Simulation summary

We ran DFT-r2SCAN on La2Pd5P2 (space group P4/mmm) and found that its lattice constant a is 4.248 Å and its lattice constant c is 9.057 Å.

We ran DFT-PBEsol on Au substituting for Ni in MnNi2Zn (space group Fm-3m) (1 in 16) and found that its lattice constant a is 5.730 Å, its mean distance from the doped site to its 8 nearest neighbours is 2.568 Å and its change in volume per atom is 2.269 %.

When a Cd atom occupying a Sn lattice site (Cd_Sn) in La3NiSn intermetallic (space group P63/mmc) (1 in 6) is calculated with DFT-r2SCAN, the lattice constant a is 7.887 Å, the lattice constant c is 5.383 Å, the mean distance from the doped site to its 12 nearest neighbours is 3.803 Å and the change in volume per atom is 1.315 %.

We ran DFT-r2SCAN on a Nb atom occupying a Hf lattice site (Nb_Hf) in RaSrHfSnO6 (space group F-43m) (1 in 4) and found that its lattice constant a is 8.276 Å, its mean distance from the doped site to its 6 nearest neighbours is 2.059 Å and its change in volume per atom is -0.254 %.

When the magnesium scandium sulfide MgScS2 (space group R-3m) is calculated with DFT-r2SCAN, the lattice constant a is 3.639 Å and the lattice constant c is 18.51 Å.

When Nb substituting for Sn (site 1 of 3) in ZrSn3S8 (space group P3m1) (1 in 9) is calculated with r2SCAN+D3(BJ), the lattice constant a is 3.664 Å, the lattice constant c is 23.71 Å, the mean distance from the doped site to its 6 nearest neighbours is 2.493 Å and the change in volume per atom is -0.237 %.

We ran DFT-r2SCAN on HfIrCoAl intermetallic (space group F-43m) and found that its lattice constant a is 6.190 Å.

When SrHfB2C2 (space group P-3m1) is calculated with DFT-r2SCAN, the lattice constant a is 2.965 Å, the lattice constant c is 8.202 Å, the density is 8.292 g/cm³, the mean distance to the nearest neighbour is 2.028 Å and the shortest distance between two atoms is 1.712 Å.

When InAt3 (space group C2/m) is calculated with HSE06+D3, the lattice constant a is 7.505 Å, the lattice constant b is 13.01 Å, the lattice constant c is 7.615 Å, the density is 7.002 g/cm³, the mean distance to the nearest neighbour is 3.014 Å and the β of the conventional cell is 108.2 °.

When Hf substituting for Nb in Ti3NbGe8 (space group C222) (1 in 4) is calculated with DFT-r2SCAN, the lattice constant a is 8.655 Å, the lattice constant b is 8.787 Å, the lattice constant c is 5.046 Å, the mean distance from the doped site to its 10 nearest neighbours is 2.824 Å and the change in volume per atom is 0.559 %.

When an In atom occupying a Zn lattice site (In_Zn) in silver zinc manganese sulfide AgZn2MnS4 (space group I-42m) (1 in 8) is calculated with DFT-r2SCAN, the lattice constant a is 5.442 Å, the lattice constant c is 11.36 Å, the mean distance from the doped site to its 4 nearest neighbours is 2.475 Å and the change in volume per atom is 2.255 %.

When W3S5Te (space group Cm) is calculated with HSE06+D3, the lattice constant a is 5.530 Å, the lattice constant b is 9.576 Å, the lattice constant c is 6.814 Å, the density is 8.007 g/cm³, the mean distance to the nearest neighbour is 2.425 Å and the β of the conventional cell is 105.2 °.

We ran DFT-r2SCAN on B1 ZrN and found that its lattice constant a is 4.588 Å, its density is 7.238 g/cm³, its mean distance to the nearest neighbour is 2.294 Å and its shortest distance between two atoms is 2.294 Å. In experiments on it, a = 4.57 Å and the density is 7.09 g/cm³ (cubic, 298 K).

We ran DFT-r2SCAN on an Al atom occupying a Fe lattice site (Al_Fe) (site 3 of 3) in Fe3Co5Pd2 intermetallic (space group P3m1) (11.1% Al) (remark: doubtful: the cells may differ in a second way, such as a distortion that only some of them made, so their differences needn't come from the stated change) and found that its lattice constant a is 2.627 Å, its lattice constant c is 20.45 Å, its mean distance from the doped site to its 12 nearest neighbours is 2.599 Å and its change in volume per atom is 0.585 %.

When a slab cut parallel to the (10-10) plane of LuAgSn intermetallic (about 8 Å thick) is calculated with DFT-PBEsol, the lattice constant a is 4.624 Å, the lattice constant b is 7.148 Å, the mean distance to the nearest neighbour is 2.852 Å and the height between the outermost atoms is 6.776 Å.

We ran DFT-HSE06 on Sr3SeS2 (space group P-3m1) and found that its lattice constant a is 4.321 Å, its lattice constant c is 10.60 Å, its density is 3.934 g/cm³, its mean distance to the nearest neighbour is 3.045 Å and its mean distance from S to its 6 nearest neighbours is 3.034 Å.

When I substituting for Br in a sheet of At2Br (1 in 12) is calculated with DFT-r2SCAN (remark: doubtful: two programs disagree under PBEsol), the lattice constant a is 4.734 Å.

When Co2Ga3 intermetallic (space group P-3m1) is calculated with DFT-r2SCAN, the lattice constant a is 3.990 Å and the lattice constant c is 4.846 Å.

We ran DFT-r2SCAN on Tl2CuAsO4 (space group P21) and found that its lattice constant a is 6.286 Å, its lattice constant b is 5.245 Å, its lattice constant c is 8.669 Å and its β of the conventional cell is 98.11 °.

When Ga substituting for Fe in LaFeCN (space group P4/nmm) (1 in 8) is calculated with DFT-r2SCAN, the lattice constant a is 3.642 Å, the lattice constant c is 7.684 Å, the mean distance from the doped site to its 4 nearest neighbours is 2.288 Å and the change in volume per atom is 4.539 %.

When a Zn atom occupying a Cd lattice site (Zn_Cd) in Ra2CdBi2 intermetallic (space group C2/c) (1 in 6) is calculated with DFT-r2SCAN, the lattice constant a is 10.66 Å, the lattice constant b is 15.00 Å, the lattice constant c is 7.429 Å, the mean distance from the doped site to its 4 nearest neighbours is 2.914 Å and the change in volume per atom is -0.820 %.

We ran DFT-r2SCAN on SrCaAg intermetallic (space group P-1) and found that its lattice constant a is 4.392 Å, its lattice constant b is 6.981 Å, its lattice constant c is 7.782 Å, its density is 3.667 g/cm³, its mean distance to the nearest neighbour is 3.144 Å and its mean distance from Ag to its 8 nearest neighbours is 3.238 Å.

We ran DFT-r2SCAN on In2AlAs2Sb (space group P1) and found that its lattice constant a is 4.335 Å, its lattice constant b is 7.504 Å and its lattice constant c is 11.40 Å.

We ran DFT-r2SCAN on an Au atom occupying a Rh lattice site (Au_Rh) in SrRhZnIn intermetallic (space group R3m) (1 in 8) and found that its lattice constant a is 4.423 Å, its lattice constant c is 17.35 Å, its mean distance from the doped site to its 6 nearest neighbours is 2.747 Å and its change in volume per atom is 0.717 %.

When the zirconium germanide Zr5Ge3 (space group P63/mcm) is calculated with DFT-r2SCAN, the lattice constant a is 8.077 Å and the lattice constant c is 5.625 Å. In the lab, it shows a = 8.049, c = 5.613 Å (hexagonal Mn5Si3-type, powder, XRD Rietveld refinement).

When a Te atom occupying a Si lattice site (Te_Si) (site 4 of 5) in 15R-SiC (space group R3m) (1 in 35) is calculated with DFT-r2SCAN, the lattice constant a is 3.102 Å, the lattice constant c is 37.79 Å, the mean distance from the doped site to its 4 nearest neighbours is 2.152 Å and the change in volume per atom is 1.566 %.

When VMnCo2 intermetallic (space group Fm-3m) is calculated with DFT-r2SCAN, the lattice constant a is 5.747 Å, the density is 7.828 g/cm³, the mean distance to the nearest neighbour is 2.489 Å and the mean distance from V to its 8 nearest neighbours is 2.489 Å.

When Ta substituting for Zr (14-fold site) in Zr6CoGa2 (space group P-62m) (8.33% Ta) is calculated with DFT-r2SCAN, the lattice constant a is 7.766 Å, the lattice constant c is 3.363 Å, the mean distance from the doped site to its 2 nearest neighbours is 2.472 Å and the change in volume per atom is -1.456 %.

We ran DFT-r2SCAN on In7N3P3As (space group Cm) and found that its lattice constant a is 12.99 Å, its lattice constant b is 3.913 Å, its lattice constant c is 11.70 Å and its β of the conventional cell is 94.92 °.

When Li substituting for Sb in tetradymite-type Sb2SeTe2 (space group R-3m) (1 in 14) is calculated with r2SCAN+rVV10, the lattice constant a is 4.159 Å, the lattice constant c is 30.54 Å, the mean distance from the doped site to its 6 nearest neighbours is 2.930 Å and the change in volume per atom is -2.189 %.

We ran DFT-r2SCAN on an Au atom occupying a Ni lattice site (Au_Ni) in CoNi2Al4 intermetallic (space group R-3m) (1 in 8) and found that its lattice constant a is 4.037 Å, its lattice constant c is 19.56 Å, its mean distance from the doped site to its 11 nearest neighbours is 2.648 Å and its change in volume per atom is 2.565 %.

We ran DFT-r2SCAN on IrNi2Zn4 (space group I4/mmm) and found that its lattice constant a is 5.631 Å and its lattice constant c is 6.109 Å.